Simulation summary

- cubic BaTiO3 in Pm-3m: HSE06 calculated minimum direct band gap 3.160 eV; vs lab value: band gap = 3.41 eV (thermal gap from high-temperature equilibrium conductivity (above 600 C), conductivity minimum vs PO2)
- S1 Se3 Ti2, free-standing 2D crystal, in-plane uniaxial ε = +1.5%, ⊥ shortest lattice translation, other dimensions kept constant: GFN1-xTB (tight binding) average DOS within approximately ±0.2 eV of the Fermi level 0.399 states/eV per atom, E_strain 0.786 meV per atom, uniaxial stress as force per unit width (positive for tension) 0.535 N/m
- Cd5S2SeTe2 in I-4m2, +2.4% uniaxial strain along [001]: SevenNet-l3i5 (machine-learned potential) E_strain 1.250 meV per atom, stress along the uniaxial loading direction (positive for tension) 0.563 GPa
- Cu2GaAlO4 in P-3m1, +2% biaxial strain in the (0001) plane, other dimensions held: PBEsol calculated bandgap 1.22 eV; vs lab value: unstrained CuAl0.5Ga0.5O2 (alloy, R-3m): band gap = 2.84 eV (optical absorption)
- Fe-Co-Pt-Ni compound Fe5Co2Pt2Ni in P4/mmm, +2% [110] uniaxial strain, lateral dimensions fixed: PBEsol mean nearest-neighbor separation 2.483 Å, shortest Ni–X distance (X in the first shell) 2.489 Å, d_max from Ni to its first coordination shell 2.690 Å
- titanium oxide (TiO2) in P3221, uniaxial strain ε = -1.6% along [1-100]: PBEsol+U (remark: doubtful) hole conductivity effective mass (directional harmonic mean) 1.727 m_0; vs lab value: unstrained TiO2 (anatase, I41/amd): hole mass = 0.8 m_e (298 K)
- α-Ga2O3 in R-3c: SevenNet-0+D3(BJ) (machine-learned potential) E_f -1.94 eV/atom; vs lab value: Ga2O3 (C2/m): formation enthalpy = -1089 kJ/mol, or -2.258 eV/atom (298 K, Kubaschewski thermochemical tables)
- α-Mg3Sb2: mBJ calculated bandgap 0.62 eV; vs lab value: band gap = 0.82 eV (α, 298 K)
- O10 Sb1 Sr5 V2 in Cm: r²SCAN magnetic moment per atom 0.17 Bohr magnetons per atom
- tungsten molybdenum sulfide (WMoS4), free-standing 2D crystal: PBEsol electron affinity 4.04 eV
- Ru-Cu-Al compound RuCuAl4 in P4/mmm, (110) plane strained biaxially by +1.5%, remaining dimensions unchanged: PBEsol average DOS within approximately ±0.2 eV of the Fermi level 0.359 states/eV per atom, E_strain 6.173 meV per atom, ⟨σ∥⟩ (tension positive) 4.029 GPa
- hafnium titanium zirconium oxide (HfTiZr2O8) in I-42m, uniaxial strain ε = -0.75% along [001]: PBE volume per atom 11.2 Å3/atom
- S3 Se2 Zn5 in R3m, external pressure of 1 GPa: r²SCAN+D3(BJ)-ATM volume per atom 20.3 Å3/atom
- hafnium zirconium nitride (HfZr2N3) in I4/mmm: PBEsol volume per atom 11.6 Å3/atom
- Al1 O4 P1 in I-4: PBEsol E_f -2.73 eV/atom; vs lab value: Al1 O4 P1 (phase not stated): formation enthalpy = -1733.8 kJ/mol (single crystal, 298 K)
- cadmium zinc oxide (CdZnO2) in P3m1, +1.5% biaxial strain parallel to (0001): HSEsol calculated minimum direct band gap 1.350 eV
- R8 Si in R-3, +1% uniaxial strain along [0001]: Stillinger-Weber (force field) E_strain 0.310 meV per atom, stress along the uniaxial loading direction (positive for tension) 0.442 GPa
- Mg4 N8 Si1 Sn1 Zr2 in P1: SevenNet-0+D3(BJ) (machine-learned potential) (remark: without LO-TO splitting) top zone-centre optical mode 786 cm⁻¹
- copper indium aluminum sulfide (Cu2InAlS4) in I-4, using the Cu2InAlSe4 cell parameters: PBEsol mean nearest-neighbor separation 2.414 Å, mean bond length between the S site and its 4 nearest neighbours 2.454 Å
- Ba2GaSbO6 in P4/mmm: PBEsol polycrystalline shear modulus in the Voigt-Reuss-Hill approximation 95.72 GPa, VRH Young's modulus 234.8 GPa, elastic stiffness constant C11 282.7 GPa, elastic stiffness constant C12 91.35 GPa, elastic stiffness constant C13 87.77 GPa, elastic stiffness constant C33 205.1 GPa
- cadmium magnesium oxide (CdMg4O5) in Cm: PET-OMat-S (machine-learned potential) lowest optical-branch frequency at the BZ center (negative for an imaginary mode) 86.42 cm⁻¹
- TaNb2VO10 in Pm: r²SCAN shortest V–X distance (X in the first shell) 1.600 Å, d_max from V to its first coordination shell 2.023 Å
- Ge1 O7 Si1 Y2 in Cm: PBE E_f -2.93 eV/atom
- cinnabar HgTe in P3121: PBEsol K0 32 GPa; vs lab value: HgTe (cubic ZnS type, F-43m): bulk modulus = 44 GPa (mean cation polyhedral modulus, equals crystal's by symmetry)